ScZrRuFe in #216, (001) plane strained biaxially by -2.25%, remaining dimensions unchanged
functional: r2SCAN
frequency of the lowest Γ-point optical mode (negative values denote imaginary frequencies): 200.0 cm⁻¹

GdHBr$_2$ in #194, same cell size and shape as ErHBr$_2$
functional: rVV10
magnetic moment per atom: 1.75 μB/atom

wurtzite zinc sulfide in #186, +2% (10$\bar{1}$0) biaxial strain
functional: r2SCAN
cell volume per atom: 20.0 Å³ per atom
experiment: unstrained ZnS (P63mc): volume = 19.81 Å³/atom (diffraction)

YBiO2S in P3m1
functional: PBEsol
computed bandgap energy: 2.36 eV